When rhombohedral Co2FeMg (space group #160) is calculated with DFT-r2SCAN, the volume per atom is 13.4 A^3/atom.

We ran DFT-r2SCAN on Hf3O4 (space group P-6m2) and found that its volume per atom is 15.7 A^3/atom.

We ran DFT-r2SCAN on tetragonal Fe2Zn3SiS8 (space group #81) and found that its volume per atom is 20.3 A^3/atom.

When TiNi6Si (space group P4/mmm) is calculated with OFR2, the volume per atom is 10.8 A^3/atom.

We ran DFT-r2SCAN on orthorhombic IrCu4O4 (space group #71) and found that its volume per atom is 12.3 A^3/atom.

When Mn4Ni3As4 (space group P-43m) is calculated with DFT-r2SCAN, the volume per atom is 15.3 A^3/atom.

We ran r2SCAN+rVV10 on BBi (space group P-1) and found that its volume per atom is 21.9 A^3/atom.

We ran DFT-r2SCAN on normal spinel Al2MgO4 and found that its volume per atom is 9.4 A^3/atom. Experimentally, Al2MgO4 (Fd-3m) has a volume of 9.87 Å³/atom (diffraction).